Simulation summary

Within r2SCAN, LiSi8 [Pmm2] is found to have an E_form of 0.1 eV/atom.
Ba2N (dibarium nitride) [R-3m] was studied in r2SCAN+D3, where its E_form equals -0.6 eV/atom.
Within r2SCAN, the cesium copper silver phosphide Cs4CuAgP2 [C2/m] is found to have an E_form of -0.4 eV/atom.
Within r2SCAN+rVV10, SiOF2 [Cmcm] is found to have an E_form of -3.3 eV/atom.
NaNbO3 [R3m] was studied in r2SCAN, where its E_form equals -2.7 eV/atom. Experimentally, NaNbO3 (Pbcm) has a formation enthalpy of -1315.9 kJ/mol (298 K).
Lu2B [P-3m1] was studied in r2SCAN, where its E_form equals -0.3 eV/atom.
the zirconium tungsten antimonide Zr6WSb2 [P-62m] was studied in PBEsol, where its E_form equals -0.4 eV/atom.
Within HSE06, the strontium calcium gold oxide Sr4CaAu2O8 [I4/mmm] is found to have an E_form of -2.0 eV/atom.
Within r2SCAN+rVV10, PbC4O4 (lead squarate) [I4/mcm] is found to have an E_form of -0.7 eV/atom.
Within r2SCAN, SrHfO3 (strontium hafnate) [Pnma] is found to have an E_form of -3.7 eV/atom. Experiment gives it a formation enthalpy of -1784 kJ/mol (298 K, Kubaschewski's thermochemical tables).
arsenopyrite-type RuSbTe [P21/c] was studied in r2SCAN+rVV10, where its E_form equals -0.4 eV/atom.
Within r2SCAN+rVV10, LiInGeTe4 [Pc] is found to have an E_form of -0.4 eV/atom.
the rubidium actinium copper selenide RbAc2CuSe4 [Cmcm] was studied in r2SCAN, where its E_form equals -1.8 eV/atom.
the cerium rhodium silicide CeRh6Si4 [P-6m2] was studied in PBEsol, where its E_form equals -1.0 eV/atom.
Within r2SCAN+rVV10, Cs2Pb2ClF5 [Imm2] is found to have an E_form of -2.6 eV/atom.
Within r2SCAN+rVV10, the sodium calcium lanthanum nitride NaCa4LaN2 [R-3m] is found to have an E_form of -0.7 eV/atom.